{"compound": "SmIr3B", "space_group": "Pm-3m", "system": "+1.5% biaxial strain in the (001) plane, other dimensions held", "method": "GGA-PBEsol", "magnetic moment per atom [μB/atom]": 1.0}
{"compound": "TaRh2", "space_group": "I4_1/amd", "method": "PET-OMat-S (machine-learned potential)", "volume [Å3/atom]": 15}
{"compound": "Zr3Ta5N6", "space_group": "C2/m", "method": "PET-OMat-S (machine-learned potential)", "lowest zone-center optical phonon frequency (negative if imaginary) [1/cm]": 68.25}
{"compound": "IrCo3Ag3Cu", "space_group": "P-4m2", "method": "DFT-LDA", "remark": "doubtful: it includes the strain energy of another functional's geometry", "formation energy from the elements [eV per atom]": 0.4}
{"compound": "Cu2MnSiS3Se", "space_group": "Cm", "system": "on the lattice of Cu2CdSiS3Se", "method": "HSE", "maximum local spin moment [μ_B]": 4.493}
{"compound": "Co4PdPt3", "space_group": "Cm", "method": "EAM (force field)", "volume [Å3/atom]": 13}
{"compound": "TiCuNi3Al", "space_group": "Amm2", "method": "EAM (force field)", "remark": "doubtful: it relaxed to a cell whose proportions differ from the given one's by over 8%; without LO-TO splitting", "highest phonon wavenumber at q = 0 (without LO–TO splitting) [1/cm]": 310}
{"compound": "TaNb3As2N2", "space_group": "Cm", "method": "WC", "remark": "doubtful: it includes the strain energy of another functional's geometry", "formation energy from the elements [eV per atom]": -0.8}
{"compound": "Rh4NiPtAl6", "space_group": "C2/m", "method": "HSE", "volume [Å3/atom]": 13}
{"compound": "C3H6Cl6Si3", "space_group": "P-1", "expt.": "volume = 17.37 Å³/atom (293 K, diffraction)", "method": "rVV10", "volume [Å3/atom]": 16}
{"compound": "ordered Sn0.75Ge0.25O2", "space_group": "Pmmm", "system": "-1% biaxial strain in the (010) plane", "method": "PET-OMat-S+D3(BJ) (machine-learned potential)", "volume [Å3/atom]": 12}
{"compound": "Zr6NiBi2", "space_group": "P-62m", "method": "HISS", "volume [Å3/atom]": 22}